Computed values

At the DFT (PBE) level, a (10-10)-oriented ordered CsCl0.5Br0.5 surface (R-3m, rhombohedral) (5.9 Å slab) shows a valence band maximum below the vacuum level of 5.4 eV. At the HSE06@PBE level, an isolated sheet of Ga3Se2S (Cm, monoclinic) (1 monolayer) shows a valence band maximum below the vacuum level of 6.4 eV. According to DFT (PBEsol), the (001) surface of Te11Se (C2) (5.9 Å film) has a valence band maximum below the vacuum level of 5.3 eV. According to DFT (PBE), a (100)-oriented In3P2Sb surface (I-4m2, tetragonal) (8.6 Å slab) has a valence band maximum below the vacuum level of 4.6 eV. According to hybrid DFT (HSE06), a (0001)-oriented trigonal tellurium surface (P3_121, trigonal) (6.0 Å slab) has a valence band maximum below the vacuum level of 5.6 eV. As measured, Te (P3121) has an ionisation energy of 4.9 eV (photoemission threshold). According to PW91, a (10-10)-oriented wurtzite zinc(II) oxide surface (11.4 Å slab) has a valence band maximum below the vacuum level of 5.9 eV. In experiments on the (10-10) surface of ZnO (P63mc), the ionisation energy is 7.82 eV ((10-10) face). At the DFT (PBEsol) level, a sheet of ZrSnS4 (P2/m) (2 layers) shows a valence band maximum below the vacuum level of 6.5 eV. According to PBE+D3, a (110)-oriented film of boron monophosphide (BP) (about 8 Å thick, with nitrogen in place of the outermost phosphorus) has a valence band maximum below the vacuum level of 5.0 eV. According to DFT (PBE), a (001)-oriented surface of tin(IV) sulfide (SnS2) (Fd-3m, cubic) (10.5 Å slab) has a valence band maximum below the vacuum level of 6.0 eV. When SnS2 (2H polytype, hexagonal layered, P-3m1) is measured, the ionisation energy is 6.44 eV (single crystal, (001) face, 300 K, XPS valence band and secondary electron cut-off). According to DFT (LDA), an isolated sheet of WSSe (Imm2, orthorhombic) (2 layers thick) has a valence band maximum below the vacuum level of 5.3 eV. At the optB88-vdW level, the (010) surface of GaAl4As5 (Cm) (6.0 Å film) shows a valence band maximum below the vacuum level of 5.5 eV. According to DFT (PBEsol), a (100)-oriented ordered Sc0.6Al0.4N surface (C2/m, monoclinic) (13.2 Å slab) has a valence band maximum below the vacuum level of 4.1 eV. According to optB88-vdW, an isolated sheet of ordered MoS0.5Te1.5 (Pmc2_1, orthorhombic) (1 monolayer) (remark: doubtful) has a valence band maximum below the vacuum level of 4.8 eV. At the WC level, a (110)-oriented chalcopyrite copper gallium selenide surface (9.9 Å slab) shows a valence band maximum below the vacuum level of 5.2 eV. At the rev-vdW-DF2 level, a (100)-oriented baddeleyite-type titania surface (9.4 Å slab) shows a valence band maximum below the vacuum level of 7.8 eV. In experiments on TiO2 (anatase, I41/amd), the ionisation energy is 7.3 eV (valence band maximum relative to vacuum). At the PBE+D3 level, an isolated sheet of ordered InSe0.5S0.5 (R3m, rhombohedral) (1 monolayer) (remark: doubtful) shows a valence band maximum below the vacuum level of 6.3 eV. According to rev-vdW-DF2, an isolated sheet of Ge2PBr (Pmn2_1, orthorhombic) (2 layers thick) has a valence band maximum below the vacuum level of 5.7 eV. According to DFT (LDA), a sheet of SnGeSe2 (P21/m) (2 layers) has a valence band maximum below the vacuum level of 5.0 eV. According to DFT (PBE), a (010)-oriented In4AlP3Sb2 surface (R3m, rhombohedral) (6.4 Å slab) has a valence band maximum below the vacuum level of 4.9 eV. According to DFT (PBEsol), a (100)-oriented ferroelectric orthorhombic hafnium dioxide surface (10.4 Å slab) has a valence band maximum below the vacuum level of 7.2 eV. At the DFT (PBE) level, a (10-10)-oriented wurtzite aluminium nitride surface (16.2 Å slab) shows a valence band maximum below the vacuum level of 5.6 eV. As measured, AlN (P63mc) has an ionisation energy of 9.5 eV (air-exposed epitaxial film, unchanged after sputter and anneal, synchrotron ARUPS). At the DFT (PBEsol) level, a (11-20)-oriented ScInO3 surface (R-3, rhombohedral) (10.7 Å slab) shows a valence band maximum below the vacuum level of 6.4 eV. According to DFT (r2SCAN), a (11-20)-oriented surface of indium gallium zinc oxide (InGaZnO4) (R3m, rhombohedral) (8.2 Å slab) has a valence band maximum below the vacuum level of 6.2 eV. At the DFT (LDA) level, the (11-20) surface of BaSrZnAs2 (P3m1) (4.4 Å film) shows a valence band maximum below the vacuum level of 2.7 eV. According to PBE+D3(BJ), a (100)-oriented surface of silicon dioxide (SiO2) (Pna2_1, orthorhombic) (10.2 Å slab) has a valence band maximum below the vacuum level of 6.9 eV. Measurements on SiO2 (amorphous) find an ionisation energy of 9.4 eV. At the DFT (PBE) level, the (11-20) surface of MgZnO2 (R3m) (9.8 Å film) shows a valence band maximum below the vacuum level of 5.6 eV. According to DFT (PBEsol), a (11-20)-oriented Si2CGe surface (R3m, rhombohedral) (3.4 Å slab) has a valence band maximum below the vacuum level of 4.9 eV. At the HSEsol level, a (110)-oriented B2 potassium iodide surface (15.4 Å slab) shows a valence band maximum below the vacuum level of 5.8 eV. As measured, KI (Fm-3m) has an ionisation energy of 7.19 eV (photoelectric threshold). At the DFT (PBE) level, the (100) surface of Ga2AlSb3 (Imm2) (8.8 Å film) shows a valence band maximum below the vacuum level of 4.6 eV. At the DFT (PBE) level, a (11-20)-oriented MgSnSTe surface (R3m, rhombohedral) (6.1 Å slab) shows a valence band maximum below the vacuum level of 4.8 eV. According to rev-vdW-DF2, a sheet of Ge2SSe (P21/m) (3 layers) has a valence band maximum below the vacuum level of 4.9 eV. In the lab, Ge2SSe (alloy, Pnma) shows an ionisation energy of 5.6 eV (XPS). According to DFT (LDA), an isolated sheet of yttrium(III) chloride (YCl3) (C2/m, monoclinic) (1 monolayer) has a valence band maximum below the vacuum level of 8.5 eV.